Calculated properties

Within DFT-r2SCAN, BaLa3GeN2 in Cmcm is found to have a B<sub>0</sub> of 59 GPa.
Within r²SCAN+rVV10, Ba3BiO5 in Pmn21 is found to have a B<sub>0</sub> of 68 GPa.
Bi11MnO11(SO3)6F in P1 was studied in DFT-r2SCAN, where its B<sub>0</sub> equals 60 GPa.
ordered Mg<sub>0.5</sub>Cd<sub>0.5</sub>As<sub>2</sub> in P2<sub>1</sub>/c, #14 was studied in DFT-r2SCAN, where its B<sub>0</sub> equals 46 GPa.
Within DFT-r2SCAN, GeSe in P2<sub>1</sub>3, #198 is found to have a B<sub>0</sub> of 15 GPa. Experiment gives GeSe (Pnma) a bulk modulus of 37.9 GPa.
Cr<sub>3</sub>Si<sub>5</sub>B in C2, #5 was studied in DFT-r2SCAN, where its B<sub>0</sub> equals 222 GPa.
Within DFT-r2SCAN, CaBi2O6 in P-31m is found to have a B<sub>0</sub> of 91 GPa.
FeRhSi2 in P21 was studied in DFT-r2SCAN, where its B<sub>0</sub> equals 189 GPa.